Simulation summary

delafossite CuAlO2 [R-3m], at 2 GPa by PET-OMAD-S (machine-learned potential) (remark: without LO-TO splitting) => highest-frequency Γ mode without LO–TO splitting 756 cm^-1 [expt.: CuAlO2 (delafossite, R-3m) at ambient pressure: highest zone-centre phonon = 767 cm⁻¹ (powder, Raman spectroscopy)]